formula & symmetry & case & theory & remark & result & measured \\
\hline
Sn3STe2 & No. 164 & -1% [0001] uniaxial strain & DFT (PBEsol) & - & lattice parameter a 4.342 angstrom; c lattice constant 10.39 angstrom; density ρ 6.299 g cm⁻³; average nearest-neighbor distance ⟨dNN⟩ 3.014 angstrom; minimum distance from Sn to its nearest neighbors 2.905 angstrom; d_max from Sn to its first coordination shell 3.125 angstrom & - \\
In2BNAs2 & No. 156 & - & DFT (PBE) & - & electronic density of states near the Fermi level (within about 0.2 eV) 0.129 states/eV per atom & - \\
yavapaiite-type MoBaP2O8 & - & - & DFT (PBEsol) & - & minimum distance from O to its nearest neighbors 1.519 angstrom; d_max from O to its first coordination shell 1.562 angstrom & - \\
RuCu3Al8 & C222 & +2% biaxial strain in the (010) plane & DFT-LDA & - & volume 14.7 Å^3/atom & - \\
Sb2S3 & - & sheet, +1.6% biaxial strain in its plane & revPBE+D3(BJ) & - & valence band maximum below the vacuum level 5.75 eV & - \\
palladium aluminum germanide Pd9Al2Ge & No. 164 & - & SevenNet-l3i5 (machine-learned potential) & - & formation energy per atom -0.54 eV/atom & - \\
Cs2AgF4 & I4/mmm & - & DFT (PBE) & - & volume 21.8 Å^3/atom & volume 21.27 Å³/atom (diffraction) \\
barium calcium zirconium oxide BaCaZr2O6 & No. 6 & - & MACE-MPA-0 (machine-learned potential) & doubtful & min. optical phonon freq. at Γ (imag. as negative) 76.71 1/cm & - \\
lanthanum manganese titanium sulfide La2MnTiS6 & No. 225 & - & DFT (PBEsol) & - & electronic density of states near the Fermi level (within about 0.2 eV) 0.428 states/eV per atom; spin polarization around the Fermi energy -18.02 %; maximum site-projected spin moment 2.692 μ_B & - \\
InGaBi2 & P4/mmm & +4.5% biaxial strain in the (001) plane, other dimensions held & DFT (PBE) & - & computed band-gap energy 0.00 eV & - \\
HgTe (mercury(II) telluride) & No. 154 & (0001) plane strained biaxially by +2.25% & DFT (r2SCAN) & - & total energy per atom referenced to zero strain 2.067 meV per atom; mean biaxial stress (tension positive) 0.413 GPa & - \\
Fe5Mo3 & Im-3m & +2.4% biaxial strain in the (111) plane & SevenNet-l3i5 (machine-learned potential) & - & volume 13.0 Å^3/atom & - \\
3R-WS2 & R3m & -1.2% biaxial strain in the (0001) plane & PBE+D3(BJ) & - & lattice parameter a 3.119 angstrom; c lattice constant 18.22 angstrom; density ρ 8.048 g cm⁻³; average nearest-neighbor distance ⟨dNN⟩ 2.400 angstrom; minimum distance from W to its nearest neighbors 2.400 angstrom; d_max from W to its first coordination shell 2.401 angstrom & unstrained WS2 (3R, R3m): a = 3.149, c = 18.434 Å, density 7.73 g/cm³ \\
zirconium platinum selenide ZrPtSe4 & No. 164 & -3% [11-20] uniaxial strain & DFT-LDA & - & electronic density of states near the Fermi level (within about 0.2 eV) 0.175 states/eV per atom & - \\
chromium iron lead oxide CrFePbO5 & No. 12 & - & PBE+U & - & lattice parameter a 14.14 angstrom; lattice constant b 5.610 angstrom; c lattice constant 7.364 angstrom; lattice angle β of the conventional cell 112.5 degrees & - \\
AlGaAs2 & P4/mmm & - & SevenNet-l3i5 (machine-learned potential) & - & formation energy per atom -0.15 eV/atom & - \\